When BaTe3 (P-421m) is calculated with r2SCAN+rVV10, the V/N is 35.2 A^3/atom.
We ran r2SCAN+U on Cu5V2O10 (P21/c) and found that its incompressibility is 53 GPa.
When SiS2F12 (R-3) is calculated with the Bethe-Salpeter equation for an X-ray absorption spectrum (on r2SCAN's bands), the X-ray absorption cross section at the first maximum of the sulfur K edge from the Bethe–Salpeter equation is 1.53 Mb.
When CaErSe2 (P4/mmm) is calculated with DFT (r2SCAN), the E_f is -2.11 eV atom⁻¹.
When the (01-15) surface of CaScTaNbO3N3 (R3) is calculated with DFT (r2SCAN), the surface energy per unit area is 1.41 J m-2.
When Ba2PbInO6 (Fm-3m) is calculated with r2SCAN+rVV10 (remark: the magnetic order is undecided), the largest local moment is 0.16 μB, the Js is 0.07 T, the modulus of the electron spin polarization P(EF) is 77 % and the E(lowest non-FM order) − E(FM) is 2 meV per magnetic atom.
When PbPdO2 (I4/mmm) is calculated with DFT (r2SCAN), the shear modulus μ is 13 GPa and the E is 37 GPa.
When CuAu-type NaBi is calculated with r2SCAN+rVV10, the incompressibility is 34 GPa.
When the (10-17) facet of CaMgSn2O6 (R3) is calculated with DFT (r2SCAN), the surface energy per unit area is 1.15 J m-2.
When the (10-11) facet of DyCu2BS4 (P3121) is calculated with DFT (r2SCAN), the surface energy per unit area is 0.53 J m-2.
When SrNi3As3 (Pm-3n) is calculated with DFT (r2SCAN), the mass density is 6.06 g cm⁻³, the formation energy with respect to competing phases is 118 meV/atom, the E_coh per atom is 3.97 eV atom⁻¹ and the DOS(EF) is 0.66 per eV per atom.
We ran r2SCAN+rVV10 on CaNiCo2O6 (C2/m) and found that its net magnetic moment μ is 0.00 μB/atom.
In the lab, AgInO2 (R-3m) shows a band gap of 2.05 eV (3-layer polytype, powder, diffuse reflectance). We ran hybrid DFT (HSE06) on delafossite AgInO2 and found that its calculated bandgap energy is 1.62 eV.
When the (130) facet of YSc2O4 (Cmcm) is calculated with DFT (r2SCAN), the surface energy per unit area is 1.18 J m-2.
We ran Boltzmann equation in PET-MAD, on a structure that the potential relaxed and DFT didn't on CaMgMo3O8 (P63mc) (temperature: 300) and found that its mean phonon thermal conductivity κph at 300 K from the Peierls-Boltzmann equation with a learned interatomic potential is 6.13 W/(m·K), its κph at 300 K along the most thermally conductive direction, from the BTE using a machine learning potential (MLP) is 7.43 W/(m·K), its min. principal κL (300 K, BTE, MLIP) is 3.53 W/(m·K), its ratio of maximum to minimum directional lattice thermal conductivity at 300 K from the Boltzmann transport equation with a machine learning interatomic potential is 2.11, its mean phonon thermal conductivity κph at 300 K for isotopically pure material (Boltzmann transport, machine-learned force field) is 6.28 W/(m·K) and its phonon ⟨Γ/ω⟩ at 300 K (MLIP, BTE) is 1.80 %.
We ran r2SCAN+U on HgV2O6 (Pbcn) and found that its shear modulus μ is 36 GPa and its E is 99 GPa.
When V2Au3N (P-3m1) is calculated with DFT (PBEsol), the line resistivity at 8 nm linewidth and 300 K (square cross-section) is 22.2 μΩ cm.
We ran DFT (r2SCAN) on the (102) surface of Ag2BeSiTe4 (I-4) and found that its surface energy per unit area is 0.37 J m-2.
When the (010) facet of InSi2P (Pmn21) is calculated with r2SCAN+rVV10, the surface energy per unit area is 0.86 J m-2.
When Ra2U2O7 (Imma) is calculated with r2SCAN+U, the shear modulus μ is 52 GPa and the E is 134 GPa.
When Mg3Rh4Al (Im-3m) is calculated with DFT (PBEsol), the incompressibility is 150 GPa.
We ran r2SCAN+rVV10 on ZnBeS2 (I-42d) and found that its mass density is 3.45 g cm⁻³, its formation energy with respect to competing phases is 11 meV/atom and its E_coh per atom is 4.03 eV atom⁻¹.
When RbTaO3 (Pm-3m) is calculated with DFT (r2SCAN), the E_f is -2.83 eV atom⁻¹.
We ran DFT (r2SCAN) on Zr3TiN4 (P-3m1) and found that its shear modulus μ is 174 GPa and its E is 428 GPa.
We ran DFT (r2SCAN) on V5WSi2 (Pmn21) and found that its incompressibility is 221 GPa.
We ran DFT (r2SCAN) on the (01-12) facet of CaNd3Sc4Te8 (R-3m) and found that its surface energy per unit area is 0.42 J m-2.
When Ag2Au4Bi (Cmcm) is calculated with DFT (r2SCAN), the r.m.s. velocity on the Fermi surface is 8.65 10⁵ m/s, the a-axis plasma frequency is 6.38 eV, the ωp (E ∥ b) is 5.36 eV and the intraband plasma frequency for c-axis polarisation is 5.94 eV.
When HgP2 (Pna21) (temperature: 600, bands: hse06, carriers: holes, doping: 19) is calculated with r2SCAN's bands fitted to HSE06's (with spin-orbit coupling), the HSE06+SOC band gap of the bands used is 1.95 eV.
When CdZnHf2N4 (R3m) is calculated with r2SCAN+rVV10, the net magnetic moment μ is 0.00 μB/atom.
When the (001) facet of NaCdBS3 (Cc) is calculated with DFT (r2SCAN), the surface energy per unit area is 0.29 J m-2.
We ran DFT (r2SCAN) on LaBiMgSiO6 (R3) and found that its net magnetic moment μ is 0.00 μB/atom.
We ran DFT (r2SCAN) on Cs2BiVO6 (P21/m) and found that its E_f is -1.93 eV atom⁻¹.